DFT results

HSE06 gives C12H8Cl2FeN4 (P21/c, #14) a theoretical band gap of 2.30 eV.
r2SCAN gives FeCu4Al5 (P4/mmm, #123) a theoretical band gap of 0.00 eV.
HSE06 gives ordered K0.2Na0.8H (C2/m, #12) a theoretical band gap of 4.50 eV.
HSE06 gives LiIrGe (P4/nmm, #129) a theoretical band gap of 0.00 eV.
HSE06 gives CaCo2 (Fd-3m) a theoretical band gap of 0.00 eV.
r2SCAN gives Hf6CoZn5 (Immm, #71) a theoretical band gap of 0.00 eV.
HSE06 predicts that Ce3FeAlS7 (P63, #173) has a theoretical band gap of 2.55 eV.
HSE06 gives FeV2O4 (C2/c, #15) a theoretical band gap of 2.22 eV.
r2SCAN gives Ti3SnN2 (P63/mmc, #194) a theoretical band gap of 0.00 eV.
HSE06 predicts that Na3IBr2 (Immm, #71) has a theoretical band gap of 4.75 eV.
HSE06 gives BaGeF6 (R-3m, #166) a theoretical band gap of 8.65 eV.
r2SCAN+U predicts that ZnUSbO6 (P-31c, #163) has a theoretical band gap of 2.29 eV.
HSE06 gives cubic YOF (F-43m) a theoretical band gap of 7.53 eV. In experiments on YOF (R-3m), the band gap is 7.2 eV (powder).
HSE06 predicts that MnV(PO4)2 (P21/m) has a theoretical band gap of 1.35 eV.
HSE06 predicts that MnRuAs6 (C2/m, #12) has a theoretical band gap of 0.00 eV.
HSE06 predicts that SrPbCdO4 (P2/m, #10) has a theoretical band gap of 2.08 eV.